DFT results

* Ti₄P₅ (space group I4/m): HSE06 (remark: doubtful: it includes the strain energy of another functional's geometry) ΔEf -1.00 eV/atom
* LiCdBO₃ (space group P1̄): r²SCAN+D4 mean atomic volume 10.8 Å³ per atom [observed: volume 10.99 Å³/atom (diffraction)]
* (001) ordered PbS₀.₇₅Se₀.₂₅ surface (space group Pmmn), film 16.8 angstroms in thickness: PET-OMat-S (machine-learned potential) γ_surf 0.27 J m-2
* HfAlC2 (space group P4/mmm), (110) surface, 11.3 Å film: HISS WF 4.61 eV
* (112̄0) KNaTeBr₆ surface (space group P312), film 7.3 angstroms in thickness: LDA electron affinity χ 4.60 eV
* wurtzite GaN (space group P63mc), Mo substituting for Ga, 1 in 18: r²SCAN+rVV10 (remark: doubtful: the moment doesn't fit the electron count, so bands are partly filled on this k-mesh) calculated maximum bandgap in the neighbourhood of the Fermi energy 1.910 eV, calculated energy separation between the highest filled and lowest empty states 0.000 eV [observed: undoped GaN (P63mc): band gap 3.4 eV (bulk)]
* (112̄0) CsMnBiCl₆ surface (space group P312), film 6.8 angstroms in thickness: PBEsol+DMFT largest long-lived d-shell local moment in the paramagnetic state 4.852 μ_B, largest instantaneous d-shell moment m_inst 4.867 μ_B
* (100) ordered InP₀.₅Sb₀.₅ surface (space group C2), film 4.4 angstroms in thickness: HSE06 γ_surf 0.41 J m-2
* 1T-SiTe₂, point defect Re_Si, Re doping level: 25%: r²SCAN+rVV10 a-axis length 3.953 Å, length of lattice vector c 5.862 Å, average nearest-neighbor distance at the 6-coordinate dopant site 2.652 Å, change in average atomic volume -5.829 %
* CaLa2ZrO6 (space group R-3): MACE-MPA-0 (machine-learned potential) frequency of the lowest Γ-point optical mode (negative values denote imaginary frequencies) 92.33 1/cm
* BaMo₂WSe₃ (space group P2₁/m): PBEsol ΔEf -0.78 eV/atom
* (100) CoSi surface (space group Pnma), film 7.9 angstroms in thickness: rMS-RPBEl density of states within about 0.2 eV of the Fermi energy 0.491 states/eV per atom, spin polarization around the Fermi energy 2.25 %, largest local spin magnetic moment μ_spin 1.108 μ_B